DFT results

Crystal; Space group; Functional; Result; experimental value
CmIr2; Fd-3m; DFT (r2SCAN); "bulk/shear modulus ratio 2.44; speed of sound (longitudinal) 4.09 km/s; transverse acoustic velocity 2.10 km/s; average sound speed v_avg 2.36 km/s; characteristic Debye temperature Θ 267 K; minimum lattice thermal conductivity κ_min 0.67 W/mK"; -
Ca3Rh; Pnma; DFT (r2SCAN); "Rh 4d electron count per atom (filled states) 9.1; EF-referenced center of mass of the occupied Rh 4d partial DOS -1.80 eV"; -
La2In3Ge2; C2/m; DFT (r2SCAN); "unscreened Drude plasma energy 4.01 eV; lowest unscreened intraband plasma energy over electric-field directions 3.55 eV; lowest plasmon energy 12.66 eV; −ε′/ε″ (633 nm) 0.22; percentage of solar radiation absorbed by an opaque slab 38 %; daylight transmittance of a 10 nm film 21 %"; -
Cs2KAg2Br7; I4/mmm; r²SCAN+rVV10; "plasma energy ħω_p 2.31 eV; vF,rms 6.12 ×10⁵ m/s; interconnect figure of merit ρλ 56.8 ×10⁻¹⁶ Ω m²; smallest intraband plasma frequency 0.23 eV; ωp,max 2.83 eV; ρλ product along the best axis 38.0 ×10⁻¹⁶ Ω m²"; -
CuHf4N3; R-3m; DFT (r2SCAN); "Vzz at the Cu nucleus -4.43 ×10²¹ V/m²; (Vxx − Vyy)/Vzz at the Cu site 0.00; Cu quadrupolar coupling constant CQ (absolute value) 23.6 MHz; highest-frequency Cu NQR line 11.8 MHz"; -
Mg2Co5B4; Fmmm; DFT (r2SCAN); "Co 3d electron count per atom (filled states) 7.9; EF-referenced center of mass of the occupied Co 3d partial DOS -2.32 eV; B 2p electron count per atom (filled states) 2.8; EF-referenced center of mass of the occupied B 2p partial DOS -4.13 eV"; -
Mg2Ni; I4/mmm; DFT (r2SCAN); atomic volume 16.5 Å^3/atom; Mg2Ni (P6222): volume 17.17 Å³/atom (diffraction)
Y2GeI2; R-3m; r²SCAN + spin-orbit coupling; band gap Eg including spin-orbit coupling (r2SCAN) 0.29 eV; -
GdNi(SO4)(OH)3; Pnma; r²SCAN+U; "spacing of the two lowest conduction bands in the spin channel of the CBM 0.00 eV; hole effective mass 12 m_0; DOS effective mass m*_DOS (holes) 13 m_0; VB effective density of states at 300 K 1.2e+21 cm^-3; separation of the two highest valence bands in the VBM spin channel 0.00 eV"; -
LaMnAgGe2; I-4m2; DFT (r2SCAN); "bandwidth of hyperbolic dispersion 0.00 eV; average interband ε₂ between 800 and 2500 nm 24"; -
Cr2Fe5; I4/mmm; DFT (r2SCAN); "Cr 3d electron count per atom (filled states) 5.1; EF-referenced center of mass of the occupied Cr 3d partial DOS -2.85 eV; Fe 3d electron count per atom (filled states) 6.7; EF-referenced center of mass of the occupied Fe 3d partial DOS -2.68 eV"; -
C12H10Br2CdN4S2; C2/c; r²SCAN+rVV10; shortest H–Br bond length 2.69 angstrom; -